Calculated properties

At the r2SCAN+rVV10 level, LiHgBr3 (C2/m, no. 12) shows a theoretical E_g (direct) of 2.269 eV.
At the HSE06 hybrid DFT level, zinc telluride (+2.4% uniaxial strain along [001]) shows a theoretical E_g (direct) of 2.148 eV. In the lab, unstrained ZnTe (zinc blende, F-43m) shows a band gap of 2.25 eV.
At the HSE06 hybrid DFT level, Bi4O7 (P-1, no. 2) shows a theoretical E_g (direct) of 2.522 eV. When Bi4O7 (P-1) is measured, the band gap is 1.82 eV (powder, UV-vis diffuse reflectance).
According to SOGGA11-X, SrPdTe (I4_1md, no. 109) has a theoretical E_g (direct) of 2.519 eV.
According to DFT (PBEsol), Mg4S2SeTe (I-42m, no. 121) has a theoretical E_g (direct) of 2.176 eV.
According to LC-ωPBE, Ca2Ge (Fm-3m) (-1.5% biaxial strain in the (001) plane) has a theoretical E_g (direct) of 4.975 eV.
At the WC level, CN (Pnnm, no. 58) (-4.5% biaxial strain in the (010) plane) shows a theoretical E_g (direct) of 4.848 eV.
According to GW (G0W0@PBEsol), CsInO2 (R-3m, no. 166) has a theoretical E_g (direct) of 3.272 eV.
At the HSEsol level, Rb2CdF4 (I4/mmm) (+1.6% biaxial strain in the (001) plane, other dimensions held) shows a theoretical E_g (direct) of 6.786 eV.
At the HSE06 hybrid DFT level, Ba2TlAlO5 (Imma) shows a theoretical E_g (direct) of 0.540 eV.
At the HSE06 hybrid DFT level, LiYS2 (P-3m1, no. 164) shows a theoretical E_g (direct) of 3.562 eV.
According to M11, InBiO4 (P2/c, no. 13) (-1.5% biaxial strain in the (001) plane) has a theoretical E_g (direct) of 6.444 eV.